First-principles data

Task: estimate the RPBE//rev-vdW-DF2 result for orthorhombic Nb₅B₆ (Cmmm) (remark: not checked against measurements).
Answer: ΔHf -0.79 eV per atom

Task: estimate the optB86b-vdW on r2SCAN geometries result for hexagonal Ti₂AlN (P6₃/mmc).
Answer: ΔHf -1.28 eV per atom

Q: What does r2SCAN+rVV10//rev-vdW-DF2 give for cubic ZrZn (Pm3̄m) (remark: not checked against measurements)?
A: The ΔHf is -0.34 eV per atom.

Q: What does RPBE//rev-vdW-DF2 give for cubic Cu₄Al (P2₁3)?
A: The ΔHf is -0.12 eV per atom.

Q: What does optB88-vdW//rev-vdW-DF2 give for NiAs-type vanadium phosphide (P6₃/mmc) (remark: not checked against measurements)?
A: The ΔHf (from solid V and black phosphorus) is -0.81 eV per atom.

Task: estimate the r2SCAN+rVV10//rev-vdW-DF2 result for pyrite-type platinum diphosphide (Pa3̄) (remark: not checked against measurements).
Answer: ΔHf (from solid Pt and black phosphorus) -0.80 eV per atom

Task: estimate the optB88-vdW//rev-vdW-DF2 result for tetragonal Nb₃Si.
Answer: ΔHf -0.38 eV per atom

Task: estimate the rev-vdW-DF2 result for anti-rutile dititanium nitride (remark: not checked against measurements).
Answer: ΔHf -1.43 eV per atom
Measurements on it find a formation enthalpy of -397.4 kJ/mol (handbook value quoted as experimental).

Q: What does rev-vdW-DF2 give for cubic VAl₁₀ (Fd3̄m)?
A: The ΔHf is -0.10 eV per atom.

Task: estimate the RPBE//rev-vdW-DF2 result for monoclinic copper diphosphide (CuP₂) (P2₁/c) (remark: not checked against measurements).
Answer: ΔHf (from solid Cu and black phosphorus) -0.14 eV per atom

Q: What does rev-vdW-DF2 give for D023 zirconium trialuminide (I4/mmm)?
A: The ΔHf is -0.50 eV per atom.
When ZrAl3 (I4/mmm) is measured, the formation enthalpy is -206.4 kJ/mol, or -0.5348 eV/atom (D023 tetragonal (tI16), 298 K, solution calorimetry in liquid Al).

Q: What does r2SCAN+rVV10//rev-vdW-DF2 give for monoclinic Pd₆P (P2₁/c) (remark: not checked against measurements; counts from a falsely ferromagnetic state of an element)?
A: The ΔHf (from solid Pd and black phosphorus) is -0.33 eV per atom.

Task: estimate the r2SCAN+rVV10//rev-vdW-DF2 result for γ-vanadium dihydride (remark: not checked against measurements).
Answer: ΔHf -0.26 eV per atom

Task: estimate the r2SCAN+rVV10//rev-vdW-DF2 result for L12 Pt₃Zn (Pm3̄m) (remark: not checked against measurements).
Answer: ΔHf -0.36 eV per atom

Q: What does RPBE//rev-vdW-DF2 give for rhombohedral Pd₇P₃ (R3̄) (remark: not checked against measurements; counts from a falsely ferromagnetic state of an element)?
A: The ΔHf (from solid Pd and black phosphorus) is -0.48 eV per atom.

Task: estimate the RPBE//rev-vdW-DF2 result for orthorhombic Ir₃Si₄ (Pnma).
Answer: ΔHf -0.64 eV per atom